Compound; Space group; System; Theory; Remark; Cell volume per atom [Å3/atom]; experiment
NaSbTe2; #1; P1 order with 58% unlike pairs; GGA-PBEsol; -; 31.0; -
Nb2Si3C5; #119; -1.2% biaxial strain in the (001) plane; r²SCAN; -; 11.7; -
orthorhombic mercury monoxide; -; +1.5% uniaxial strain along [100]; PBEsol+D3(BJ); doubtful: it relaxed to a cell whose proportions differ from the given one's by over 8%; 14.3; unstrained HgO (Pnma): volume = 16.07 Å³/atom (diffraction)
Sc2CaSiO6; #9; -; rigid-ion Morse (force field); -; 12.6; -
PtTiVSe6; #156; -; rev-vdW-DF2; -; 21.1; -
Ag5Au2; I4/mmm; -; SevenNet-l3i5 (machine-learned potential); -; 18.0; -
NaCl-type indium monoarsenide; -; at 3 GPa; r²SCAN; -; 22.1; InAs (F-43m) at ambient pressure: volume = 27.79 Å³/atom (diffraction)
Rh2ZnPdBi8; Pmmm; -; GGA-PBEsol; -; 25.4; -
WV2Si6; #21; -1% uniaxial strain along [001]; r²SCAN; -; 12.7; -
ε-dititanium nitride; -; -; rVV10; -; 12.6; volume = 12.37 Å³/atom (diffraction)
elemental chromium; #194; -; MS0; -; 11.5; Cr (Im-3m): volume = 11.99 Å³/atom (diffraction)
Y4In3BN8; #156; at 2.5 GPa; HSE; -; 15.5; -